Calculated properties

According to DFT-r2SCAN, Cr₃MnAl₂ in P4mm has a max. atomic moment of 3.32 μ_B, a saturation magnetisation μ_0M_s of 0.09 T and an abs((N_↑ − N_↓)/(N_↑ + N_↓)) at EF of 7 %.

According to DFT-r2SCAN, the (10-10) surface of Zr5BSb3 in P63/mcm has a work function φ of 4.10 eV.

At the DFT-HSE06 level, MnSiF₆ in R3̄ (remark: the magnetic order is undecided) shows a magnetic moment of 0.00 μ_B/atom.

According to r²SCAN, at 300 K with vibrations, rhombohedral LiNbO₃ in R3c has an equilibrium volume at 300 K (r2SCAN + phonons) of 10.76 Å^3/atom. Experimentally, it has a volume of 10.62 Å³/atom (300 K, diffraction).

According to DFT-HSE06, Na₅YO₄ in Immm has a calculated smallest direct band-gap energy Eg,dir of 3.54 eV.

According to r²SCAN+rVV10, NbMo₂Ga₂ in P4/mbm has a theoretical density of 9.08 g/cm^3, an atomisation energy per atom of 5.13 eV per atom and a density of states at the Fermi level of 0.598 per eV per atom.

At the DFT-PBEsol level, Nb₃Al₂C in P4₁32 shows a ΔHf of -0.50 eV per atom.

According to r²SCAN+rVV10, Sr₂Rh₂Ga in C2/c has a ΔHf of -0.51 eV per atom.

According to r²SCAN+rVV10, AuRu₁₁O₄₈ in P1 (remark: the magnetic order is undecided) has a magnetic moment of 0.08 μ_B/atom.

At the HSEsol level, AgSi₂₉N₄₀ in P1 shows a theoretical density of 3.39 g/cm^3 and an energy relative to the most stable decomposition products of 119 meV atom⁻¹.

According to DFT-HSE06, MgCd₂Se₃ in Cmc2₁ has a calculated smallest direct band-gap energy Eg,dir of 2.28 eV and a calculated band gap in the presence of spin-orbit coupling of 2.15 eV.

According to DFT-r2SCAN, the (110) surface plane of CeNiPb in F4̄3m (spin polarisation off) has a surface energy per unit area of 1.20 J m-2.

At the r²SCAN+rVV10 level, CsSCN in Pnma shows a shear modulus of 6 GPa and a modulus of elasticity of 16 GPa.

According to DFT-HSE06, ZnSn(BO₃)₂ in R3̄ has a calculated smallest direct band-gap energy Eg,dir of 5.63 eV and a calculated band gap in the presence of spin-orbit coupling of 5.22 eV.

According to DFT-HSE06, Ti₃SnO₈ in Immm has a minimum direct CB1–CB2 splitting near the CBM (HSE06, up to 5 eV) of 0.18 eV.

According to the study of a defect (r²SCAN, against HSE06's band edges), a native Al interstitial (Alᵢ) in Sr₂Al₂O₅ in Ima2 has a mid-gap defect formation energy in the most favourable chemical-potential limit of 1.42 eV and a formation energy of the interstitial with the Fermi level at midgap, referenced to the pure element of 0.52 eV.